DFT results

## orthorhombic ZrSnF$_6$ (Cmme)
HSE06 results
calculated bandgap energy: 5.3 eV

## monoclinic CsAgPSe$_3$ (P2$_1$/c)
HSE06 results
calculated bandgap energy: 2.4 eV
expt.: band gap 2.55 eV (powder, 295 K, diffuse reflectance)

## triclinic Hf$_3$TaMn$_8$ (P1)
r2SCAN results
calculated bandgap energy: 0.0 eV

## Pt5Ag (P4/mmm)
r2SCAN results
calculated bandgap energy: 0.0 eV